Calculated properties

compound & space group & case & measured & theory & calculated E$_{g}$ (direct) [eV] \\
\hline
InAlPAs & Pmm2, No. 25 & - & - & GW (G₀W₀@PBE) & 1.671 \\
NaAgS & Cmme, No. 67 & - & - & TASK & 3.748 \\
wurtzite CdTe & P63mc & +3% shear strain between [0001] and [11-20] & CdTe (P63mc): band gap 1.47 eV (film, UV-Vis absorption) & LDA & 0.401 \\
Au3Cu3P2S8 & P1 & on the lattice of Ag3Cu3P2S8 & - & HSE06 & 2.405 \\